First-principles data

Calculations on B4AsN3 in P-43m with MACE-MPA-0+D3(BJ) (machine-learned potential) yield a mixing energy relative to BN and BAs in the F-43m structure of 768.7 meV per atom.

Experiment gives Al3Ta (I4/mmm) a volume of 15.75 Å³/atom (293 K, diffraction). With EAM (force field), we obtain for L12 Al3Ta an average volume per atom of 16.5 Å^3/atom.

With DFT-LDA, we obtain for GeSiO4 in I-4 (on the lattice of SnSiO4) a theoretical minimum direct band gap of 4.353 eV.

Calculations on RuYRbH6 in #216 with revTPSS yield a theoretical bandgap energy of 2.24 eV.